Computed values

Ti₂W (I4/mmm, no. 139), (001) biaxial strain, ε = +3% / r2SCAN meta-GGA / volume: 16.8 Å³ per atom
SrGeCl (R-3m) / PET-MAD-S 1.6 (machine-learned potential) / volume: 28.4 Å³ per atom
In₂AlP₃ (P3̄m1, no. 164), (0001) biaxial strain, ε = -1% / DFT (PBEsol) / volume: 18.7 Å³ per atom
Rb₂ScGaBr₆ (R3̄, no. 148) / HSE06 hybrid DFT / volume: 35.7 Å³ per atom
Cd₂Zn₄S₃Se₃ (P3m1, no. 156) / r2SCAN meta-GGA / volume: 23.0 Å³ per atom
Ca₂SnTe₃ (P3̄m1, no. 164) / rev-vdW-DF2 / volume: 32.8 Å³ per atom
Fe₅In (P3̄m1, no. 164) / HSE06 hybrid DFT / volume: 13.9 Å³ per atom
Ti₂Sn (P6₃/mmc, no. 194) / r2SCAN meta-GGA / volume: 18.2 Å³ per atom [observed: volume 17.81 Å³/atom (diffraction)]
antifluorite Mg₂C, (110) biaxial strain, ε = +1.5% / r2SCAN+D4 / volume: 13.5 Å³ per atom
zinc-blende BP, uniaxially strained by +2% along [110] / r2SCAN+D3(BJ)-ATM / volume: 11.7 Å³ per atom [observed: unstrained BP (F-43m): volume 11.77 Å³/atom (diffraction)]
chalcopyrite MgGeAs₂ / DFT (PBEsol) / volume: 24.7 Å³ per atom
ordered Ac₂NOBr₀.₅Cl₀.₅ (Cm, no. 8) / r2SCAN meta-GGA / volume: 24.1 Å³ per atom
LiAgS (Cmme, no. 67) / r2SCAN meta-GGA / volume: 19.0 Å³ per atom
Mg₂Y₂LuIn (P3̄m1, no. 164), (0001) biaxial strain, ε = +0.75% / r2SCAN+SOC / volume: 26.6 Å³ per atom
TiZr₂ (I4/mmm, no. 139) / optB86b-vdW / volume: 20.9 Å³ per atom
CsCaLaBr₆ (P312, no. 149) / vdW-DF3-opt1 (remark: doubtful: it relaxed to a cell whose proportions differ from the given one's by over 8%) / volume: 40.1 Å³ per atom
Hf₂RuAl₃ (R3̄m, no. 166) / rev-vdW-DF2 / volume: 16.7 Å³ per atom
Ca3SnF2 (Cmcm) / DFT (PBEsol) / volume: 22.3 Å³ per atom
CTe2 (Pa-3) / r2SCAN+D3(BJ) / volume: 36.1 Å³ per atom
Pb₃Mg₂S₅ (R3̄m, no. 166) / PET-OMAD-S (machine-learned potential) / volume: 22.3 Å³ per atom
CuBiZrS₄ (Imma, no. 74), pressure: 0.5 GPa / SevenNet-0 (machine-learned potential) / volume: 22.4 Å³ per atom
Pb₃CdSe₃Te (R3m, no. 160) / HSEsol / volume: 27.8 Å³ per atom
Si₃Ge₂Sn (P3m1, no. 156) / DFT (PBEsol) / volume: 23.0 Å³ per atom
Zr₃SeS₅ (R3, no. 146) / HSE06+D3(BJ) / volume: 21.8 Å³ per atom
Nb₂AlC (R3̄m, no. 166), (0001) biaxial strain, ε = +1.5% / HSE06 hybrid DFT / volume: 14.9 Å³ per atom
Nb₂PdPt₅ (C222, no. 21) / r2SCAN meta-GGA / volume: 15.6 Å³ per atom
ZrTi₅N₆ (P3̄m1, no. 164) / GFN1-xTB (tight binding) / volume: 9.3 Å³ per atom
YTiAl₄ (F4̄3m, no. 216) / N12 / volume: 17.9 Å³ per atom
PbSe2 (I4/mcm), +0.75% uniaxial strain along [100] / r2SCAN meta-GGA / volume: 27.3 Å³ per atom
cubic perovskite KTaO₃, uniaxially strained by -1% along [111] / r2SCAN meta-GGA / volume: 12.7 Å³ per atom [observed: unstrained KTaO3 (Pm-3m): volume 12.69 Å³/atom (298 K, diffraction)]
Rb2SnCl6 (P-3m1) / r2SCAN+rVV10 / volume: 27.8 Å³ per atom [observed: Rb2SnCl6 (Fm-3m): volume 28.94 Å³/atom (diffraction)]
Au₂CdSiTe₄ (I4̄2m, no. 121) / PET-OMAD-S+D3(BJ) (machine-learned potential) / volume: 29.3 Å³ per atom